Crystal; Symmetry; expt.; Theory; V/N [A^3/atom]
Ac4PdTl12; No. 229; -; r²SCAN; 29.5
Pt4SiBi2; P4/nmm; -; r²SCAN+rVV10; 20.5
SrPb4Er4Se11; No. 12; -; GGA-PBEsol; 27.3
BaCd2As2; No. 194; -; r²SCAN+rVV10; 27.2
Zn4SbPI2; Pc; -; r²SCAN+rVV10; 27.8
Ag6BiO8; No. 225; -; r²SCAN; 16.9
1T-Lu2CCl2; P-3m1; -; r²SCAN+rVV10; 20.1
KAgBi2S4; C2/m; -; r²SCAN; 25.6
BiZnO3; R3; -; HSE06; 12.8
CsHfO(AsO4); Pna21; -; r²SCAN; 17.1
Pd2Hg; No. 62; -; r²SCAN+rVV10; 16.3
LiAgI2; I-42d; -; r²SCAN+rVV10; 33.1
CaAuAl; No. 62; -; r²SCAN+rVV10; 21.0
Ho2ScTaO7; No. 74; -; r²SCAN; 12.4
Zr2Ge2SbTe; No. 99; -; r²SCAN; 21.5
rocksalt tin antimonide; No. 225; volume 28.79 Å³/atom (diffraction); r²SCAN; 28.9